First-principles data

## Th3P4-type trihafnium tetranitride, platinum-for-hafnium substitution (Pt_Hf), 1 in 12
PBE0-1/3 results
calculated largest eigenvalue gap in the neighborhood of the Fermi level: 2.799 eV
calculated energy gap between occupied and unoccupied states: 2.799 eV
expt.: undoped Hf3N4 (I-43d): band gap 2.05 eV (soft X-ray absorption and emission spectroscopy)